cobalt palladium hydride (CoPd2H2) (I4/mmm)
functional: GGA-PBE
largest atom-resolved magnetic moment: 2.02 μB
saturation magnetisation μ_0M_s: 0.00 T
magnitude of the spin polarisation of the Fermi-level density of states: 0.0 %
FM stabilisation energy against the most favourable competing order: -9 meV per magnetic atom

lead zirconium fluoride (PbZrF8) (P422)
functional: r2SCAN meta-GGA
calculated energy gap: 2.9 eV

yttrium platinum germanide (YPtGe) (Pnma)
functional: GGA-PBE
crystal density: 10.03 g/cc
energy above the convex hull of competing phases: -140 meV per atom
cohesion energy: 5.63 eV/atom
D(EF): 0.43 per eV per atom

ClFSn (Pnma)
functional: r2SCAN meta-GGA
cell volume per atom: 23 Å3/atom
measured: volume 22.59 Å³/atom (diffraction)

anti-Ruddlesden-Popper Ba4OSb2
functional: DD-r2SCANH with spin-orbit coupling
difference between the lowest direct and fundamental band gaps (E_dir − Eg) in DD-r2SCANH: 0.00 eV

strontium lutetium oxide (Sr2Lu6O11) (P1)
functional: r2SCAN meta-GGA
crystal density: 8.96 g/cc
energy above the convex hull of competing phases: 46 meV per atom
cohesion energy: 6.85 eV/atom

YbBi2O4I (P4/mmm)
functional: r2SCAN meta-GGA
enthalpy of formation: -2.0 eV/atom

ordered CuNI0.5Br0.5 (Pmn2_1)
functional: HSE06 hybrid DFT
calculated energy gap: 2.8 eV

magnesium ruthenium iridium silicide (Mg2Ru4IrSi3) (R-3m)
functional: r2SCAN meta-GGA
enthalpy of formation: -0.5 eV/atom

cesium praseodymium cadmium selenide (CsPrCdSe3) (Cmcm)
functional: r2SCAN+rVV10
crystal density: 5.26 g/cc
energy above the convex hull of competing phases: -5 meV per atom
measured: density 5.318 g/cm³ (orthorhombic, 153 K, calculated from X-ray cell)

O6Rb4 (R3c)
functional: r2SCAN meta-GGA
largest atom-resolved magnetic moment: 0.24 μB
saturation magnetisation μ_0M_s: 0.12 T
magnitude of the spin polarisation of the Fermi-level density of states: 100 %

CrO(AsO4) (P4/n)
functional: r2SCAN+U
crystal density: 4.03 g/cc

palladium chloride (PdCl2) (Pmma)
functional: GGA-PBE
calculated smallest valence-to-conduction band separation at the same k-point: 1.39 eV

CoFeVO4 (Imma)
functional: r2SCAN meta-GGA
cell volume per atom: 10 Å3/atom

Al3C3Hf2N (P6_3/mmc)
functional: GGA-PBE
magnetization M: 0.0 μB per atom

strontium vanadium oxide (Sr2V2O7) (C2/m)
functional: r2SCAN meta-GGA
bulk elastic modulus: 65 GPa

manganese phosphide (Mn2P3) (Pcca)
functional: r2SCAN meta-GGA
cell volume per atom: 13 Å3/atom

strontium osmium technetium oxide (Sr3Os2Tc2O12) (R32)
functional: r2SCAN meta-GGA
calculated smallest valence-to-conduction band separation at the same k-point: 0.87 eV

CsCl-type IRb (Pm-3m)
functional: r2SCAN+rVV10
shear elastic modulus: 9 GPa
elastic modulus: 23 GPa
measured: IRb (Fm-3m): Young's modulus 13 GPa (polycrystal, 298 K); IRb (NaCl structure, Fm-3m): shear modulus 5.03 GPa (polycrystal, 298 K, Voigt-Reuss-Hill average of single-crystal constants, from single-crystal elastic constants)

aragonite-type CO3Sr
functional: GGA-PBE
crystal density: 3.65 g/cc
energy above the convex hull of competing phases: -391 meV per atom
cohesion energy: 6.06 eV/atom
measured: density 3.7 g/cm³ (strontianite, 298 K)

sodium antimonide (NaSb) (P2_1/c)
functional: GGA-PBE
magnetization M: 0.0 μB per atom

CaKO9P3 (P-6c2)
functional: r2SCAN0
calculated energy gap: 8.2 eV

Ca(H2PO4)2·H2O (P-1)
functional: diffusion Monte Carlo on cohesion (with LDA's fixed nodes)
DMC cohesive energy: 4.56 eV/atom

HNdO (P2_1/m)
functional: r2SCAN meta-GGA
remark: 4f moments left out
magnetization M: 0.0 μB per atom